tetragonal GaAl4P5 (I-4m2), (001) biaxial strain, ε = +1% by AM05 => energy relative to the unstrained cell 1.634 meV/atom, mean in-plane stress, positive in tension 1.252 GPa
tetragonal GeSi2 (I-4m2), -2% [001] uniaxial strain by PBE => lattice constant a 3.951 Å, lattice constant c 16.30 Å, density 3.362 g/cm³, mean distance to the nearest neighbour 2.391 Å, shortest distance from Si to its first shell of neighbours 2.374 Å, longest distance from Si to its first shell of neighbours 2.411 Å
monoclinic WMoO6 (Pm), (001) biaxial strain, ε = +2.4% by rev-vdW-DF2 => energy relative to the unstrained cell 12.08 meV/atom, mean in-plane stress, positive in tension 6.152 GPa
VReS2Se2 (P-6m2) by PBEsol (remark: doubtful: it includes the strain energy of another functional's geometry) => formation energy -0.55 eV/atom
iridium oxide, 2D sheet, +1% in-plane biaxial strain by vdW-DF => lowest optical phonon at the zone centre (negative if imaginary) 394.7 cm⁻¹
tetragonal Ba3ZrTi2O9 (P4mm), (001) biaxial strain, ε = +2% by SCAN => volume 13.8 Å³/atom
orthorhombic ReCrO4 (Immm), +1.5% [001] uniaxial strain by MACE-MPA-0 (machine-learned potential) => volume 10.9 Å³/atom [experimental value: unstrained ReCrO4 (C2/m): volume = 10.23 Å³/atom (diffraction)]
MgCdZn2O4 (P3m1), -2% uniaxial strain along [11-20] by PBE => electron effective mass 0.17 m_e
rhombohedral Al2B3Sb5 (R3m) by r2SCAN => calculated band gap 0.00 eV
orthorhombic lithium indium diselenide by r²SCAN+rVV10 => electron effective mass 0.25 m_e
orthorhombic ZrTi3O8 (C222), +1% [001] uniaxial strain by GFN1-xTB (tight binding) => volume 10.8 Å³/atom
trigonal Ge2VAsS5 (P3m1) by rVV10 => volume 20.1 Å³/atom
BiScAl2O6 (R3), on the lattice of BiFeAl2O6 by PBEsol => calculated band gap 2.94 eV
monoclinic hafnium oxide by PBEsol => shortest distance from Hf to another atom 2.048 Å
V3AlC2 (P63/mmc) by r²SCAN+rVV10 (remark: doubtful: it includes the strain energy of another functional's geometry) => formation energy -0.65 eV/atom
monoclinic zirconium tetrachloride (P2/c) by PET-OMAD-S+D3(BJ) (machine-learned potential) => volume 25.6 Å³/atom [experimental value: volume = 27.82 Å³/atom (diffraction)]
Fe3Co2Mn (P-3m1), +1.5% biaxial strain in the (0001) plane, other dimensions held by PBEsol => density of states within about 0.2 eV of the Fermi level 0.965 states/eV per atom, spin polarisation near the Fermi level 32.10 %, largest spin moment on one atom 2.579 μB, energy relative to the unstrained cell 7.311 meV/atom, mean in-plane stress, positive in tension 6.981 GPa
orthorhombic Ta2Ti2CN3 (Pmm2) by PBE => density of states within about 0.2 eV of the Fermi level 0.400 states/eV per atom
cubic HfIn (Pm-3m) by vdW-DF-cx => density of states within about 0.2 eV of the Fermi level 1.229 states/eV per atom, mean Fermi velocity 3.862 10⁵ m/s
orthorhombic MnCoPdNi (Pmm2), (100) biaxial strain, ε = +1.5% by PBEsol => magnetic moment 1.56 μB/atom
Ti2Ni2Cu2Al9 (P3m1), +2.25% shear strain between [0001] and [11-20] by PBEsol => density of states within about 0.4 eV of the Fermi level 0.472 states/eV per atom, energy relative to the unstrained cell 1.570 meV/atom, shear stress 1.465 GPa
Ba2AuGaBr8 (P4mm) by PBE+D3(BJ) => density 5.104 g/cm³, mean distance to the nearest neighbour 2.830 Å, lattice constant a 5.180 Å, lattice constant c 14.31 Å, mean distance from the Br site to its first shell of neighbours 3.272 Å
tetragonal Mg3SSe2 (I-4m2) by r2SCAN => bulk modulus 54 GPa
rhombohedral Zr3Si3N8 (R3), uniaxial ε_[0001] = +1.6%, ε_⊥ = 0 by PBE => mean distance to the nearest neighbour 1.820 Å, shortest distance from N to its first shell of neighbours 1.717 Å, longest distance from N to its first shell of neighbours 1.986 Å